crystal & space group & system & method & calculated bandgap [eV] & measured \\
\hline
ZnSnPAs & I212121 & +1.5% uniaxial strain along [001], other dimensions held & PBEsol & 0.2 & - \\
AgPdMg$_2$ & No. 123 & - & r2SCAN & 0.0 & - \\
Te$_4$Se$_5$ & No. 1 & ε$_{biax}$ = +1.5% in the (100) plane & mBJ & 0.2 & - \\
CuLuK$_2$I$_6$ & No. 225 & - & PBE & 1.4 & - \\
CuNiO$_4$ & No. 38 & - & LDA & 0.0 & - \\
NbTa$_2$HfO$_8$ & No. 44 & - & PBEsol & 0.0 & - \\
PbSrO$_2$ & No. 166 & at a pressure of 4 GPa & HSE06@PBE & 2.6 & - \\
NiW$_2$ & No. 139 & - & PBEsol & 0.0 & - \\
LaMg$_7$ & No. 123 & - & LDA & 0.0 & - \\
Na3PS4 & P-421c & - & TASK & 3.3 & band gap 4.05 eV (powder, UV-vis diffuse reflectance) \\
WMo3STe7 & Pm & +2.25% shear strain between [010] and [001] & optB88-vdW & 0.0 & - \\
BiRb$_6$As & No. 123 & at a pressure of 6 GPa & HSE06+D3(BJ) & 1.6 & - \\
stannic sulfide & No. 122 & - & HSE06 & 2.6 & SnS2 (CdI2 type, P-3m1): band gap 2.21 eV (single crystal, 300 K, indirect, allowed transitions, optical absorption) \\
Sn$_2$LaKO$_6$ & No. 121 & - & PBE & 1.4 & - \\
titanium orthosilicate & No. 82 & - & PW91 & 4.0 & - \\
cubic zirconium(IV) oxide & No. 225 & - & HSE06@PBE & 5.5 & band gap 5.8 eV (cubic fluorite, indirect) \\